Within r2SCAN meta-GGA, anti-rutile Ti₂N is found to have a cell volume per atom of 12.3 Å³/atom. In experiments on it, the volume is 12.37 Å³/atom (diffraction).
TiSiO₄ (Cmmm) (-0.75% (010) biaxial strain) was studied in PET-OMat-S (machine-learned potential), where its lowest zone-center optical phonon frequency (negative if imaginary) equals 129.2 1/cm.